Cd2ZnSeTe2 (I-4m2)
functional: WC
electron effective mass m*: 0.05 m_e

B2AsSb (R3m), +0.75% uniaxial strain along [0001]
functional: PBEsol
electron effective mass m*: 0.30 m_e

wurtzite AlN (P63mc), at 1.5 GPa
functional: PBEsol
electron effective mass m*: 0.30 m_e

B2NP (P3m1), (0001) in-plane biaxial strain of +0.75%
functional: PBEsol
remark: doubtful: the gap is so narrow that the bands may be inverted
electron effective mass m*: 0.41 m_e

InGaP2 (P3m1)
functional: r2SCAN+rVV10
electron effective mass m*: 0.12 m_e
expt.: InGaP2 (alloy, F-43m): electron mass = 0.092 m_e (film, optically detected cyclotron resonance)

3C-SiC (F-43m), -3% [001] uniaxial strain, lateral dimensions fixed
functional: TPSS
remark: doubtful: the result may have an error that comes from the set-up or the analysis
electron effective mass m*: 0.30 m_e
expt.: unstrained SiC (3C, F-43m): electron mass = 0.32 m_e (conductivity)

NaLi5Sb2 (P3m1)
functional: BLYP+D3(BJ)
electron effective mass m*: 0.31 m_e

Ca2ZnAs2 (I4/mmm)
functional: PBE
electron effective mass m*: 0.69 m_e

BN (F-43m), at p = 4 GPa
functional: r2SCAN
electron effective mass m*: 0.37 m_e

ZnO, at p = 6 GPa
functional: PBE+D3(BJ)
electron effective mass m*: 0.16 m_e
expt.: ZnO (wurtzite, P63mc) at ambient pressure: electron mass = 0.28 m_e (isotropic)

cubic BAs, at p = 10 GPa
functional: PBE
electron effective mass m*: 0.29 m_e

sellaite (MgF2), uniaxial strain ε = -1% along [001]
functional: PBEsol
electron effective mass m*: 0.52 m_e